First-principles data

According to PBE, a two-dimensional crystal of ordered MnPSe0.5S2.5 (remark: not the ground state; doubtful: it includes the strain energy of another functional's geometry) has an energy of mixing from MnPSe3 and MnPS3 as such sheets of 1.891 meV/atom.

According to r²SCAN, the Zn_Na× defect in ZnNa2S2 in Ibam, No. 72 (supercell size: 30 atoms) has a theoretical widest gap near the Fermi level of 1.681 eV and a theoretical gap between filled and empty levels of 0.000 eV.

At the r²SCAN level, the (010) surface of In4O3Te3 in Cm, No. 8 (4.2 Å thick layer) shows a theoretical smallest direct gap of 1.843 eV.

According to PBEsol, the V_Si× defect (next to 6 Si, 2 Ti and 4 W) in TiWSi2 in Pmm2, No. 25 (supercell size: 32 atoms) has a density of states within about 0.4 eV of the Fermi level of 0.519 states/eV per atom.

According to PBE, spinel Sn3N4 in Fd-3m has a lattice constant a of 9.142 Å. When it is measured, a = 9.037 Å (powder, neutron diffraction).

According to PBE, Os4GeSn3 in R3 (remark: doubtful: the gap is so narrow that the bands may be crossed or inverted) has a theoretical band gap of 0.09 eV.

According to LDA, Mn substituting for Li in LiPdAl2 in Fm-3m (1 in 8) (remark: doubtful) has a substitution energy of 0.67 eV.

According to LDA, the Zr_Nb defect in Nb2CN in R-3m, No. 166 (1 out of 14) has a density of states within about 0.4 eV of the Fermi level of 0.332 states/eV per atom.

At the PBEsol level, NiAs-type ZrTe (remark: doubtful) shows a mean Fermi velocity of 3.372 10⁵ m/s.

According to TPSS, Sn4S7Se in R3m has a theoretical widest gap near the Fermi level of 1.015 eV and a theoretical gap between filled and empty levels of 1.015 eV.

At the LDA level, PtTe2 in P-3m1, No. 164 (remark: doubtful) shows a mean Fermi velocity of 5.391 10⁵ m/s.

At the PBE+D3(BJ) level, the (100) surface of GaAl2As3 in Imm2 (6.1 Å film) shows an ionization energy of 5.24 eV.

According to PBEsol, the Bi_Si defect (next to 4 Mo, 2 Si and 4 W) in Mo3W2Si3 in C2/c, No. 15 (1 out of 12) has a substitution energy of 5.64 eV.

According to PBE+D3(BJ), the (11-20) surface of CuPt-ordered InGaAs2 in R3m (10.4 Å film) has an electron affinity of 4.07 eV.

According to PBE, the (100) surface of Ta3B2 in P4/mbm, No. 127 (9.3 Å thick layer) has a density of states within about 0.2 eV of the Fermi level of 0.526 states/eV per atom.

According to PBEsol, the (001) surface of PdTe2 in Pa-3 (10.2 Å film) has a work function of 4.62 eV.